First-principles data

According to DFT-PBEsol, Ga$_2$AlP$_3$ (gallium aluminum phosphide) (P3m1, No. 156) has a B$_0$ of 85 GPa. At the MACE-MPA-0 (machine-learned potential) level, MgZn4CdS6 (C2) shows a B$_0$ of 65 GPa. According to DFT-PBEsol, MgYGaSnN$_4$ (Pm, No. 6) has a B$_0$ of 129 GPa. According to SevenNet-0 (machine-learned potential), nantokite (CuCl) has a B$_0$ of 61 GPa. Experiment gives it a bulk modulus of 39.3 GPa (sphalerite). At the DFT-PBE level, CaCd$_2$Sb$_2$ (calcium cadmium antimonide) (P-3m1, No. 164) shows a B$_0$ of 39 GPa. According to PET-OMat-S (machine-learned potential), Ni$_3$Ag$_3$Sn$_2$ intermetallic (Pmm2, No. 25) has a B$_0$ of 103 GPa. At the MACE-MPA-0 (machine-learned potential) level, AuAsO$_2$ (R-3m, No. 166) shows a B$_0$ of 89 GPa. According to PET-OMAD-S (machine-learned potential), L10 TiGa (P4/mmm) has a B$_0$ of 114 GPa. At the PBE+D3(BJ) level, ordered ZrS$_{1.5}$Se$_{0.5}$ (P3m1, No. 156) shows a B$_0$ of 40 GPa. According to DFT-PBEsol, anti-NiAs-type NbN has a B$_0$ of 343 GPa. Measurements on NbN (hexagonal epsilon-NbN, P63/mmc) find a bulk modulus of 373.3 GPa (ceramic, 300 K, ultrasonic interferometry). At the DFT (LDA) level, rock-salt ZrN (Fm-3m) shows a B$_0$ of 284 GPa. Experiment gives it a bulk modulus of 248 GPa. According to Tersoff (force field), ordered Ge$_{0.7}$Si$_{0.3}$ (R3m, No. 160) has a B$_0$ of 82 GPa. According to Stillinger-Weber (force field), ordered ZnS$_{0.25}$Se$_{0.5}$Te$_{0.25}$ (I-4, No. 82) has a B$_0$ of 76 GPa. According to rev-vdW-DF2, B2NP (P-6m2) has a B$_0$ of 90 GPa. According to SevenNet-0 (machine-learned potential), ordered Sn$_{0.5}$Si$_{0.5}$O$_2$ (P2, No. 3) has a B$_0$ of 22 GPa. At the PET-OMat-S (machine-learned potential) level, IrCoSi$_4$ (iridium cobalt silicide) (R-3m, No. 166) shows a B$_0$ of 167 GPa. According to PW91, InGaTe2 (P4/mmm) has a B$_0$ of 44 GPa. At the PET-OMAD-S (machine-learned potential) level, Hf$_3$Cu$_4$As$_2$ (hafnium copper arsenide) (P-62m, No. 189) shows a B$_0$ of 143 GPa. At the DFT (LDA) level, rutile-type SiO$_2$ shows a B$_0$ of 313 GPa. Measurements on it find a bulk modulus of 316 GPa (stishovite). According to SevenNet-0+D3(BJ) (machine-learned potential), Ba$_2$LaNbO$_6$ (barium lanthanum niobium oxide) (C2/m, No. 12) has a B$_0$ of 120 GPa. According to PET-OMat-S (machine-learned potential), A15 Mo$_3$Ge has a B$_0$ of 227 GPa. According to PET-OMAD-S (machine-learned potential), MoV$_2$ intermetallic (Fd-3m, No. 227) has a B$_0$ of 213 GPa. At the PET-OMat-S (machine-learned potential) level, HgCd4Te5 (I-4) shows a B$_0$ of 34 GPa. According to SevenNet-0 (machine-learned potential), ordered Si$_{0.1}$Ge$_{0.9}$ (R3m, No. 160) has a B$_0$ of 49 GPa.